First-principles data

## Rb2WClI3Br2 (space group Cm, No. 8)
PET-MAD-S 1.6 (machine-learned potential) results
V/N: 36.0 Å^3/atom

## SiO2 (space group I41/amd)
CHGNet 0.3.0 (machine-learned potential) results
V/N: 8.7 Å^3/atom
expt.: SiO2 (P3221): volume 12.56 Å³/atom (diffraction)

## ordered Hf0.5Zr0.5Ir2 (space group F-43m, No. 216)
HSE12s results
V/N: 16.4 Å^3/atom

## W5Mo4 (space group I4/mmm, No. 139)
PET-OMat-S (machine-learned potential) results
V/N: 16.0 Å^3/atom

## CsPb2Cl5 (space group Immm, No. 71)
PBEsol results
V/N: 30.2 Å^3/atom
expt.: CsPb2Cl5 (I4/mcm): volume 30.19 Å³/atom (223 K, diffraction)

## Y8CuAu5Zn2 (space group I4/mmm, No. 139)
MACE-MPA-0 (machine-learned potential) results
V/N: 23.2 Å^3/atom

## ordered CaTa0.5Nb1.5Ru3 (space group I4mm, No. 107)
r2SCAN results
V/N: 17.2 Å^3/atom

## Hf2ZrNi4Si4 (space group Immm)
r2SCAN+rVV10 results
V/N: 13.8 Å^3/atom

## P2S3 (space group P21/c)
r2SCAN+D3(BJ) results
V/N: 22.5 Å^3/atom

## PtCu4Ga (space group P-3m1, No. 164)
SevenNet-l3i5 (machine-learned potential) results
V/N: 13.0 Å^3/atom

## Ni2PtAg5 (space group Cmmm, No. 65)
SevenNet-l3i5 (machine-learned potential) results
V/N: 15.9 Å^3/atom

## BaPd2AsSb (space group Fmmm, No. 69)
PBEsol results
remark: doubtful: it relaxed to a cell whose proportions differ from the given one's by over 8%
V/N: 22.2 Å^3/atom

## TaNb3P8 (space group P1)
PBEsol results
V/N: 15.6 Å^3/atom

## YMoN3 (space group Pmc21, No. 26)
r2SCAN+D3(BJ) results
V/N: 12.9 Å^3/atom

## BaCu2PdO4 (space group Ama2)
r2SCAN results
V/N: 12.8 Å^3/atom

## ordered Cs0.5K0.5CdP (space group C2/m, No. 12)
r2SCAN results
V/N: 30.3 Å^3/atom

## Ga6PAs5 (space group C2, No. 5)
r2SCAN results
V/N: 22.3 Å^3/atom

## ordered Ge0.375Sn0.5Si0.125 (space group I-42m, No. 121)
PBEsol results
V/N: 28.1 Å^3/atom

## K2SnBr4 (space group C2/m)
r2SCAN+D3(BJ)-ATM results
V/N: 34.0 Å^3/atom

## Ca3La6BC2Sn3 (space group C2/m, No. 12)
r2SCAN results
V/N: 27.9 Å^3/atom

## CsInBr3 (space group P-1)
PBEsol results
V/N: 41.7 Å^3/atom

## CuAg6Pd5Sn4 (space group Fmm2, No. 42)
r2SCAN results
V/N: 17.1 Å^3/atom

## ordered Mg0.5Zn0.5Te (space group Pna21, No. 33)
HSE06 results
V/N: 31.4 Å^3/atom

## Mg3Hf2ZrNi3 (space group Amm2)
HSE06 results
V/N: 17.0 Å^3/atom

## ordered Cd0.8Zn0.2S0.8Te0.2 (space group Imm2, No. 44)
r2SCAN results
V/N: 25.8 Å^3/atom

## HoCsSe2 (space group R-3m, No. 166)
PBEsol results
V/N: 31.2 Å^3/atom

## YBO2Se (space group Cmc21)
r2SCAN results
V/N: 19.4 Å^3/atom

## Cs2TcF6 (space group P-3m1, No. 164)
PET-OMAD-S (machine-learned potential) results
V/N: 18.4 Å^3/atom
expt.: volume 18.66 Å³/atom (200 K, diffraction)

## ZrIrCuAl (space group F-43m, No. 216)
r2SCAN results
V/N: 15.5 Å^3/atom

## Cu2GeSeTe2 (space group Imm2, No. 44)
PET-OMat-S (machine-learned potential) results
V/N: 25.7 Å^3/atom

## KNa2Ga3Te6 (space group C2/m)
r2SCAN results
V/N: 28.9 Å^3/atom

## ZnHg2SeTe2 (space group C2, No. 5)
PET-OMAD-S (machine-learned potential) results
remark: doubtful: it relaxed to a cell whose proportions differ from the given one's by over 8%
V/N: 27.1 Å^3/atom